First-principles data

HSE06 run on SnSrTeO6 (space group P312), (11-20) surface, slab thickness = 10.7 Å finished: theoretical lowest direct bandgap = 3.519 eV
r2SCAN run on ZnCs4As2 (space group R-3m), (11-20) surface, slab thickness = 9.2 Å finished: theoretical lowest direct bandgap = 0.721 eV
HSE06 run on Zn2BeTe3 (space group P3m1) finished: theoretical lowest direct bandgap = 2.677 eV
PBEsol run on Hg2CdS3 (space group Imm2), (100) surface, slab thickness = 12.4 Å finished: theoretical lowest direct bandgap = 0.712 eV
LAK run on TlBa2PCl2 (space group P-6m2), (11-20) surface, slab thickness = 8.9 Å finished: theoretical lowest direct bandgap = 0.660 eV
HSE06 run on GaAlSb2 (space group I-42d), (110) surface, 13.0 Å film finished: theoretical lowest direct bandgap = 1.577 eV
HSE06 run on ZnCaAs (space group C2/m), (001) surface, slab thickness = 12.7 Å finished: theoretical lowest direct bandgap = 1.484 eV
HSE06 run on Al2CuAgSe4 (space group I-42m), (100) surface, slab thickness = 11.2 Å finished: theoretical lowest direct bandgap = 1.678 eV
HISS run on CuRb2Cs3Sb2 (space group R-3m) finished: theoretical lowest direct bandgap = 2.030 eV
HSE12s run on NbSe2IBr (space group P-1), ultrathin sheet, 1L finished: theoretical lowest direct bandgap = 2.084 eV, reciprocal of the direction-averaged inverse hole effective mass = 1.241 m₀
PBEsol run on CaZnOS (space group P63mc) finished: theoretical lowest direct bandgap = 2.753 eV; vs observed: optical gap = 4.5 eV (the peak of the host exciton's band, not its onset, at 10 K, by luminescence excitation spectroscopy, on a powder)
HISS run on Sr2AsCl (space group R-3m), (11-20) surface, slab thickness = 8.9 Å finished: theoretical lowest direct bandgap = 1.730 eV
HSEsol run on Al2Si2O7, (010) surface slab, ≈12-Å-thick layer with the outermost Al substituted by In, indices in the ordered crystal's lattice basis finished: theoretical lowest direct bandgap = 4.359 eV
vdW-DF3-opt1 run on GaAl4AsSb4 (space group Imm2) finished: theoretical lowest direct bandgap = 0.533 eV
HSE12 run on Cs4RbCuSb2 (space group R-3m) finished: theoretical lowest direct bandgap = 1.786 eV
PBEsol run on SnCs2Cl6 (space group P-3m1) finished: theoretical lowest direct bandgap = 2.601 eV; vs observed: SnCs2Cl6 (Fm-3m): optical gap = 4.66 eV (diffuse reflectance)